Simulation summary

GGA-PBEsol gives BaLaAlO₄ (I4mm) an atomic volume of 13 Å³/atom. PET-MAD-S 1.6 (machine-learned potential) predicts that Ga₅Al₃As₈ (R3m) (uniaxially strained by -1% along [112̄0]) has an atomic volume of 23 Å³/atom. GGA-PBEsol gives Mn₂C (P6₃/mmc) an atomic volume of 9 Å³/atom. r²SCAN gives Zr₄N₃ (C2/m) an atomic volume of 14 Å³/atom. SG4 gives Ti3Al7 (C2/m) an atomic volume of 16 Å³/atom. GGA-PBEsol predicts that Cr₃Te₂Se₂ (C2/m) (ferromagnetic configuration) has an atomic volume of 21 Å³/atom. SCAN+rVV10 gives Au5AgSb (P4/mmm) an atomic volume of 19 Å³/atom. GGA-PBEsol predicts that scandium(III) oxide (R3̄c) has an atomic volume of 12 Å³/atom. Measurements on Sc2O3 (Ia-3) find a volume of 11.89 Å³/atom (296 K, diffraction). LDA gives B2 WMo (biaxially strained by -1% in the (001) plane) an atomic volume of 15 Å³/atom. rVV10 predicts that NbCoSe₂ (P4̄m2) (biaxially strained by +2.4% in the (001) plane) has an atomic volume of 22 Å³/atom. HSE predicts that Y9Al3SO2 (P-3m1) has an atomic volume of 23 Å³/atom. GGA-PBEsol gives CaMg₅As₄ (P3̄m1) (biaxially strained by -1% in the (0001) plane) an atomic volume of 22 Å³/atom. PET-OMat-S (machine-learned potential) predicts that Ti₄Ga₃Al (Pmm2) has an atomic volume of 16 Å³/atom. MACE-MPA-0 (machine-learned potential) predicts that Pd7In (I4/mmm) (-1.5% uniaxial strain along [001]) has an atomic volume of 16 Å³/atom. PET-OMat-S (machine-learned potential) gives IrCoNi₂Al₄ (Pmmm) an atomic volume of 12 Å³/atom. HSE06+D3 gives WMo3Se8 (P-6m2) (-1% biaxial strain in the (0001) plane) an atomic volume of 20 Å³/atom.